{"compound": "2H-WSe2", "space_group": "P63/mmc", "method": "r²SCAN", "energy of formation [eV/atom]": -0.6, "observed": "formation enthalpy -185.3 kJ/mol (298 K)"}
{"compound": "radium actinium tantalum oxide (Ra2AcTaO6)", "space_group": "R-3, no. 148", "method": "r²SCAN", "energy of formation [eV/atom]": -3.3}
{"compound": "cesium dimolybdate", "space_group": "P2_1/c, no. 14", "method": "r²SCAN", "energy of formation [eV/atom]": -2.2, "observed": "Cs2Mo2O7 (alpha, monoclinic, P21/c): formation enthalpy -2302 kJ/mol, or -2.169 eV/atom (powder, 298.15 K, solution calorimetry)"}
{"compound": "calcium titanium nitride (CaTi2N3)", "space_group": "Immm, no. 71", "method": "r²SCAN", "energy of formation [eV/atom]": -1.7}
{"compound": "NaTlAl2Te4", "space_group": "I422", "method": "r2SCAN+rVV10", "energy of formation [eV/atom]": -0.7}
{"compound": "MgTaON", "space_group": "P63mc", "method": "r²SCAN", "energy of formation [eV/atom]": -1.9}
{"compound": "GeSbTe3", "space_group": "R3m", "method": "optB86b-vdW", "energy of formation [eV/atom]": -0.1}
{"compound": "cesium zinc arsenide (CsZn4As3)", "space_group": "P4/mmm, no. 123", "method": "r²SCAN", "energy of formation [eV/atom]": -0.4}
{"compound": "A15 ReMo3", "method": "GGA-PBE", "energy of formation [eV/atom]": 0.0}
{"compound": "indium chromium oxide (In3CrO6)", "space_group": "R3, no. 146", "method": "r2SCAN+U", "energy of formation [eV/atom]": -2.0}
{"compound": "La-Au-In compound LaAu3In4", "space_group": "R-3m, no. 166", "method": "r²SCAN", "energy of formation [eV/atom]": -0.5}
{"compound": "CrNa3O3F3", "space_group": "R3, no. 146", "method": "r2SCAN+rVV10", "energy of formation [eV/atom]": -2.4}
{"compound": "VCsTeO6", "space_group": "Ima2, no. 46", "method": "HSE", "energy of formation [eV/atom]": -1.7}
{"compound": "cesium yttrium mercury selenide (CsYHgSe3)", "space_group": "Cmcm, no. 63", "method": "r2SCAN+rVV10", "energy of formation [eV/atom]": -1.5}
{"compound": "NbH3As2O9", "space_group": "Cc", "method": "r²SCAN", "energy of formation [eV/atom]": -1.6}
{"compound": "LaSr2SbO6", "space_group": "P2_1/c, no. 14", "method": "r²SCAN", "energy of formation [eV/atom]": -2.9}
{"compound": "Ba4N2HI", "space_group": "R-3m, no. 166", "method": "r2SCAN+rVV10", "energy of formation [eV/atom]": -1.0}
{"compound": "La2CH2", "space_group": "P-3m1, no. 164", "method": "r²SCAN", "energy of formation [eV/atom]": -0.5}
{"compound": "Lu2SiBr2", "space_group": "P-3m1, no. 164", "method": "r2SCAN+D4", "energy of formation [eV/atom]": -1.5}
{"compound": "Sr-Ca-Pt compound SrCaPt", "space_group": "F-43m, no. 216", "method": "r2SCAN+rVV10", "energy of formation [eV/atom]": -0.7}
{"compound": "lithium vanadium technetium oxide (LiV2TcO9)", "space_group": "P4/n, no. 85", "method": "r²SCAN", "energy of formation [eV/atom]": -2.1}
{"compound": "thallium perrhenate", "space_group": "Pnma, no. 62", "method": "r²SCAN", "energy of formation [eV/atom]": -1.6}
{"compound": "CrVO4-type titanium(III) phosphate", "method": "r2SCAN+rVV10", "energy of formation [eV/atom]": -2.8}
{"compound": "neodymium antimonide (Nd2Sb)", "space_group": "I4/mmm, no. 139", "method": "r2SCAN+rVV10", "energy of formation [eV/atom]": -1.0}
{"compound": "alpha-triphosphorus pentanitride", "space_group": "C2/c, no. 15", "method": "HSE", "energy of formation [eV/atom]": -0.4, "observed": "P3N5 (phase not stated): formation enthalpy -71.4 kcal/mol (298 K)"}
{"compound": "cesium thallium fluoride (CsTlF3)", "space_group": "C2/m, no. 12", "method": "r2SCAN+rVV10", "energy of formation [eV/atom]": -2.5}
{"compound": "Ni2Cu2Al", "space_group": "I4/mmm", "method": "r²SCAN", "energy of formation [eV/atom]": -0.3}
{"compound": "Li3PdH4", "space_group": "P-6m2", "method": "r²SCAN", "energy of formation [eV/atom]": -0.3}
{"compound": "Ag2Mo2O7", "space_group": "P-1", "method": "r²SCAN", "energy of formation [eV/atom]": -1.6}
{"compound": "calcium magnesium bismuth antimonide (CaMgBiSb)", "space_group": "P4/nmm, no. 129", "method": "r2SCAN+rVV10", "energy of formation [eV/atom]": -0.7}
{"compound": "strontium platinum phosphide (SrPtP)", "space_group": "I4_1md, no. 109", "method": "r²SCAN", "energy of formation [eV/atom]": -1.2}
{"compound": "La-Pt compound La2Pt", "space_group": "Pnma, no. 62", "method": "r²SCAN", "energy of formation [eV/atom]": -0.9}